Task: estimate the r2SCAN result for VWNi6 (space group Pmm2, no. 25).
Answer: mean atomic volume 11.2 A^3/atom

Q: What does r2SCAN give for Sc4GaS3 (space group I4/mmm, no. 139)?
A: The mean atomic volume is 18.6 A^3/atom.

Q: What does r2SCAN give for Mg3Ta2O8 (space group I41/a, no. 88)?
A: The mean atomic volume is 11.3 A^3/atom.

Q: What does r2SCAN+rVV10 give for Ag3PSe4 (space group Pmn21, no. 31)?
A: The mean atomic volume is 23.8 A^3/atom.

Q: What does r2SCAN+rVV10 give for L10 silver antimony telluride?
A: The mean atomic volume is 27.8 A^3/atom.
Measurements on AgSbTe2 (P4/mmm) find a volume of 27.91 Å³/atom (293 K, diffraction).

Task: estimate the r2SCAN result for Li2Ti3O6 (space group Fddd, no. 70).
Answer: mean atomic volume 9.4 A^3/atom

Q: What does r2SCAN give for Nb2VRu5B2 (space group P4/mbm, no. 127)?
A: The mean atomic volume is 12.7 A^3/atom.

Q: What does r2SCAN+rVV10 give for Rb2TiTeO6 (space group Fm-3m, no. 225)?
A: The mean atomic volume is 12.4 A^3/atom.

Q: What does r2SCAN+rVV10 give for HgIn2Se4 (mercury indium selenide) (space group I-4, no. 82)?
A: The mean atomic volume is 28.6 A^3/atom.
When it is measured, the volume is 28.00 Å³/atom (diffraction).

Q: What does r2SCAN give for Y3Ag4Sn4 (space group Immm, no. 71)?
A: The mean atomic volume is 23.2 A^3/atom.

Task: estimate the r2SCAN result for Ti4NbCo5 (space group P4/mmm, no. 123).
Answer: mean atomic volume 13.6 A^3/atom

Task: estimate the vdW-DF-cx result for LiPb3O6 (space group R3).
Answer: mean atomic volume 13.9 A^3/atom

Task: estimate the r2SCAN result for Ca3AlN3 (space group P63/m, no. 176).
Answer: mean atomic volume 16.0 A^3/atom

Q: What does vdW-DF3-opt2 give for ZnAl5 (space group P4/mmm, no. 123)?
A: The mean atomic volume is 16.1 A^3/atom.

Q: What does HSE06 give for LuSbO4 (space group P21/c, no. 14)?
A: The mean atomic volume is 12.2 A^3/atom.

Q: What does HSE06 give for Ag2MgGeO4 (space group I-4, no. 82)?
A: The mean atomic volume is 13.9 A^3/atom.

Task: estimate the r2SCAN+rVV10 result for CdZn2S3 (space group Cc, no. 9).
Answer: mean atomic volume 21.1 A^3/atom

Q: What does PBEsol give for Sc3TiN4 (space group Cmmm, no. 65)?
A: The mean atomic volume is 10.6 A^3/atom.

Q: What does r2SCAN give for FeIr2 (space group Cmmm, no. 65)?
A: The mean atomic volume is 13.7 A^3/atom.

Task: estimate the r2SCAN result for Y3ScS6 (space group Pnnm, no. 58).
Answer: mean atomic volume 21.0 A^3/atom

Task: estimate the r2SCAN result for MgAg3Ga (space group P21/c, no. 14).
Answer: mean atomic volume 17.3 A^3/atom

Task: estimate the r2SCAN+rVV10 result for In2SnSe (space group I-42d).
Answer: mean atomic volume 32.6 A^3/atom

Task: estimate the r2SCAN+U result for Sm2NiPtO6 (space group P21/c, no. 14).
Answer: mean atomic volume 11.9 A^3/atom

Task: estimate the HSE06 result for AgPtO2 (space group P2/m, no. 10).
Answer: mean atomic volume 13.5 A^3/atom

Task: estimate the r2SCAN result for AuPb3 (space group Pm-3m, no. 221).
Answer: mean atomic volume 27.1 A^3/atom
In experiments on AuPb3 (I-42m), the volume is 26.27 Å³/atom (diffraction).

Task: estimate the r2SCAN result for K6ZnSe4 (space group P63mc, no. 186).
Answer: mean atomic volume 32.2 A^3/atom

Task: estimate the r2SCAN+rVV10 result for Ti3Mn (space group Immm, no. 71).
Answer: mean atomic volume 15.0 A^3/atom

Q: What does r2SCAN give for YCu4Zn4Ga4 (space group I4/mmm, no. 139)?
A: The mean atomic volume is 14.5 A^3/atom.

Task: estimate the r2SCAN result for TaFeP (space group Pnma, no. 62).
Answer: mean atomic volume 12.4 A^3/atom

Task: estimate the r2SCAN+rVV10 result for Ba4Se3S (space group I4/mmm, no. 139).
Answer: mean atomic volume 35.2 A^3/atom

Q: What does r2SCAN+U give for Ca3MgSi2O8 (tricalcium magnesium disilicate) (space group Pmc21, no. 26)?
A: The mean atomic volume is 12.7 A^3/atom.
When Ca3MgSi2O8 (C2/c) is measured, the volume is 11.76 Å³/atom (293 K, diffraction).

Q: What does r2SCAN give for Mn3SnH (space group Pm-3m, no. 221)?
A: The mean atomic volume is 13.0 A^3/atom.